Calculated properties

At the DFT-r2SCAN level, K5Ni2O6 in Cm shows a calculated band gap of 0.2 eV.
According to DFT-HSE06, monoclinic CsRbCaSi4 in P21/m, monoclinic has a calculated band gap of 2.1 eV.
According to DFT-HSE06, orthorhombic RbCu2IBr2 in Cmcm, orthorhombic has a calculated band gap of 3.5 eV.
According to HSE06+D3, orthorhombic BeBrCl in Cmc21, orthorhombic has a calculated band gap of 6.9 eV.
At the DFT-HSE06 level, monoclinic CaGa2Se4 in Cc, monoclinic shows a calculated band gap of 3.1 eV.
At the DFT-HSE06 level, rhombohedral AgScS2 in R-3m, rhombohedral shows a calculated band gap of 2.5 eV.
At the DFT-HSE06 level, AgBiS2 in Fd-3m shows a calculated band gap of 1.4 eV. Experiment gives AgBiS2 (alloy, Fm-3m) a band gap of 0.98 eV (295 K, UV-Vis-NIR absorption).
At the DFT-r2SCAN level, B20 NiSi in P213, cubic shows a calculated band gap of 0.0 eV. When NiSi (Pnma) is measured, the band gap is 0 eV (metallic, no gap).
At the DFT-r2SCAN level, Gd2MoO6 in Ccce shows a calculated band gap of 2.8 eV. As measured, Gd2MoO6 (C2/c) has a band gap of 3.28 eV (powder, absorption edge from reflection spectrum).
At the r²SCAN+U+rVV10 level, tetragonal Cs3MnCl5 in I4/mcm, tetragonal shows a calculated band gap of 5.0 eV.
At the DFT-r2SCAN level, EuPdGaSn in Cmc21 shows a calculated band gap of 0.0 eV.
At the DFT-HSE06 level, cubic Na3P in Fm-3m, cubic shows a calculated band gap of 1.4 eV.
According to HSEsol, tetragonal NaBeAs in P4/nmm, tetragonal has a calculated band gap of 1.9 eV.
At the DFT-HSE06 level, orthorhombic TlPdCl3 in Cmcm, orthorhombic shows a calculated band gap of 2.3 eV.
At the DFT-HSE06 level, rhombohedral K2SiB6P in R-3m, rhombohedral shows a calculated band gap of 3.2 eV.
According to DFT-r2SCAN, monoclinic RbNaSiO3 in C2/m, monoclinic has a calculated band gap of 4.2 eV.